Compound  Space group  System  Functional  Remark  Result  observed
berlinite AlPO4  P3221  at 10 GPa  HSE  -  computed band gap 7.97 eV  AlPO4 (phase not stated) at ambient pressure: optical gap 8.1 eV
PbO  -  sheet, +1.5% uniaxial strain in its plane, at right angles to a shortest lattice vector  HSE06@PBE  -  computed band gap 3.54 eV  -
AlCu₂GaO₄  P3̄1m, trigonal  -  PBE+D3  doubtful  hole mass (harmonic mean over directions) 4.088 m_e  -
BGaP₂  R3m, rhombohedral  lattice fixed to that of AlBP₂  DFT-LDA  -  computed smallest direct gap 1.264 eV  -
scandium aluminate  R32, rhombohedral  +2.4% strain along [0001], no Poisson relaxation  GGA-PBE  -  mean electron effective mass 1.78 m_e  -
S₆Sn₂Ti  -  two-dimensional (2D) nanosheet  DFT-LDA  -  formation energy -0.75 eV/atom  -
Zn4Te2SSe  Amm2  at 4 GPa  PET-OMat-S+D3(BJ) (machine-learned potential)  -  volume 23.0 Å³/atom  -
Co₂Ni₂PdPt  P3m1, trigonal  uniaxial [0001] strain of -1.6%  GGA-PBEsol  -  lattice constant a 2.617 Å; lattice constant c 12.22 Å; density 12.30 g/cm³; mean distance to the nearest neighbour 2.464 Å; shortest distance from Pt to its first shell of neighbours 2.613 Å; longest distance from Pt to its first shell of neighbours 2.627 Å  -
Hg₅S₄Te  I4̄m2, tetragonal  -  Stillinger-Weber (force field)  -  bulk modulus 61 GPa  -
HfO₆SnZn₂  R3, rhombohedral  -  GGA-PBEsol  -  mean electron effective mass 0.29 m_e  -
hafnium oxide  P4₂/nmc, tetragonal  +0.5% (001) biaxial strain  rVV10  -  volume 11.5 Å³/atom  unstrained HfO2 (P21/c): volume 11.53 Å³/atom (diffraction)
hexagonal gallium phosphide  -  -  r²SCAN  -  computed band gap 1.65 eV  GaP (P63mc): band gap 2.19 eV (nanostructure, film, 10 K, photoluminescence excitation)